DFT results

monoclinic calcium metavanadate (CaV2O6) (#12) | DFT-PBEsol (remark: without LO-TO splitting) | highest zone-center phonon 996 cm⁻¹; vs observed: highest zone-centre phonon 958 cm⁻¹ (powder, Raman spectroscopy)
tetragonal Cu5Ni (#123) | DFT (r2SCAN) (remark: without LO-TO splitting) | highest zone-center phonon 273 cm⁻¹
cubic CaCu4In (#216) | PET-OMat-S (machine-learned potential) (remark: without LO-TO splitting) | highest zone-center phonon 243 cm⁻¹
monoclinic Bi2S2Te (#12) | r2SCAN+D3(BJ) (remark: without LO-TO splitting) | highest zone-center phonon 244 cm⁻¹
tetragonal LiCaAs (#129) | SevenNet-l3i5 (machine-learned potential) (remark: doubtful: it relaxed to a cell whose proportions differ from the given one's by over 8%; without LO-TO splitting) | highest zone-center phonon 343 cm⁻¹
Ru2Co2Ni (P2/m), -3% biaxial strain in the (001) plane | CHGNet 0.3.0 (machine-learned potential) (remark: without LO-TO splitting) | highest zone-center phonon 230 cm⁻¹
cubic TaNiSi (#216), external pressure of 10 GPa | MACE-MPA-0 (machine-learned potential) (remark: without LO-TO splitting) | highest zone-center phonon 337 cm⁻¹
tetragonal ScZrSi2As2 (#99) | HISS (remark: without LO-TO splitting) | highest zone-center phonon 294 cm⁻¹
orthorhombic MgCd4S2Se3 (#44), biaxial ε∥ = +1.5%, (001) plane | DFT-PBEsol (remark: without LO-TO splitting) | highest zone-center phonon 324 cm⁻¹
cubic ZrPtCuAl (#216) | HISS (remark: without LO-TO splitting) | highest zone-center phonon 261 cm⁻¹
hexagonal ZrNbRuC (#186) | DFT-PBEsol (remark: without LO-TO splitting) | highest zone-center phonon 596 cm⁻¹
orthorhombic BaCaZnAg (#38) | DFT-PBEsol (remark: without LO-TO splitting) | highest zone-center phonon 149 cm⁻¹